PbCdH4 (P4/mmm) / GGA-PBE / lattice constant a: 3.770 Å / lattice constant c: 5.386 Å / density: 7.021 g/cm³ / mean distance to the nearest neighbour: 2.282 Å / shortest distance from H to its first shell of neighbours: 2.264 Å / longest distance from H to its first shell of neighbours: 2.878 Å
L12 LaPb3 (Pm-3m), -2% biaxial strain in the (001) plane / r²SCAN / density of states within about 0.2 eV of the Fermi level: 0.617 states/eV per atom / mean in-plane stress, positive in tension: -1.042 GPa
monoclinic ScAlO₃ (Cm, #8), -3.6% uniaxial strain along [001] / rigid-ion Morse (force field) / volume: 11 Å³/atom; vs experimental value: unstrained ScAlO3 (Pnma): volume 9.30 Å³/atom (diffraction)
tetragonal LaAgSn₂O₆ (P4/mmm, #123), at 8 GPa / GGA-PBE (remark: doubtful) / lattice constant a: 3.988 Å / lattice constant c: 8.179 Å / mean distance to the nearest neighbour: 2.165 Å / mean distance from the Sn site to its 6 nearest neighbours: 2.028 Å
trigonal CaCuAlSb₂ (P3m1, #156), +1.5% biaxial strain in the (0001) plane / vdW-DF-C09 / density of states within about 0.2 eV of the Fermi level: 0.078 states/eV per atom / energy relative to the unstrained cell: 4.073 meV/atom / mean in-plane stress, positive in tension: 1.684 GPa
monoclinic BaAl₂ZrO₆ (P2₁/m, #11), at 3 GPa / GGA-PBEsol / mean electron effective mass: 0.64 m_e
tetragonal SnMgS₂ (P4/mmm, #123) / rVV10 / density: 3.865 g/cm³ / mean distance to the nearest neighbour: 2.810 Å / lattice constant a: 3.980 Å / lattice constant c: 5.619 Å / mean distance from the Mg site to its 3 nearest neighbours: 2.811 Å
hcp Al (P63/mmc) / GGA-PBE / elastic constant C13: 53.95 GPa / elastic constant C33: 112.9 GPa / elastic constant C44: 12.16 GPa
orthorhombic Pb₂Cd₃S₄Se (Imm2, #44), +1.5% biaxial strain in the (001) plane, other dimensions held / GGA-PBEsol / mean distance to the nearest neighbour: 2.657 Å / shortest distance from Pb to its first shell of neighbours: 2.835 Å / longest distance from Pb to its first shell of neighbours: 2.932 Å
hexagonal SnMoS₄ (P-6m2, #187), +0.75% biaxial strain in the (0001) plane / DFT-LDA / lowest optical phonon at the zone centre (negative if imaginary): 26.77 cm⁻¹
tetragonal Ge₅SiN₈ (I-4, #82) / PET-OMAD-S+D3(BJ) (machine-learned potential) / shear modulus (Hill average): 102.0 GPa / Young's modulus (Hill average): 262.3 GPa / elastic constant C11: 277.3 GPa / elastic constant C12: 166.5 GPa / elastic constant C13: 167.0 GPa / elastic constant C33: 280.9 GPa
GeBiGaS4 (I-4m2), at 1 GPa / GGA-PBEsol / density of states within about 0.2 eV of the Fermi level: 0.157 states/eV per atom
orthorhombic FeNiB (Ima2, #46), at 4 GPa / GGA-PBE / net magnetic moment: 0.7 μB/atom
layered perovskite K₂NiF₄ / vdW-DF-cx (remark: not the ground state) / net magnetic moment: 0.3 μB/atom
monoclinic AuSb₄ (C2/c, #15) / GGA-PBEsol / lowest optical phonon at the zone centre (negative if imaginary): 31.89 cm⁻¹
Ti2NbVSi4 (Pmmm), +1.5% biaxial strain in the (001) plane / GGA-PBEsol / volume: 14 Å³/atom
trigonal In₃GaN₂As₂ (P3m1, #156) / GGA-PBEsol / density: 6.141 g/cm³ / mean distance to the nearest neighbour: 2.264 Å / lattice constant a: 3.816 Å / lattice constant c: 12.69 Å / mean distance from the N site to its 4 nearest neighbours: 2.243 Å
SnZnO2 (Cm) / PBE0@PBE / computed band gap: 3.0 eV
Zr5C2N3 (C2/m), -0.75% uniaxial strain along [100] / SevenNet-0 (machine-learned potential) / energy relative to the unstrained cell: 0.713 meV/atom / uniaxial stress, positive in tension: -2.401 GPa
kesterite-type Cu₂ZnSnS₄, -1.6% biaxial strain in the (001) plane / MACE-MPA-0 (machine-learned potential) / energy relative to the unstrained cell: 2.123 meV/atom / mean in-plane stress, positive in tension: -1.063 GPa
orthorhombic VNbO₄ (Cmmm, #65), -1% biaxial strain in the (100) plane / PET-OMat-S (machine-learned potential) / energy relative to the unstrained cell: 3.400 meV/atom / mean in-plane stress, positive in tension: -4.877 GPa
TaTe₂, ultrathin sheet, +4.5% biaxial strain in its plane / CHGNet 0.3.0 (machine-learned potential) / energy relative to the unstrained cell: 8.751 meV/atom / mean in-plane stress, positive in tension: 0.994 N/m
monoclinic FePtNi₂ (C2/m, #12) / GGA-PBEsol / computed band gap: 0.0 eV
orthorhombic PdSeS (Pca2₁, #29) / HSEsol / computed smallest direct gap: 1.365 eV; vs experimental value: PdSeS (alloy, Pbca): band gap 0.65 eV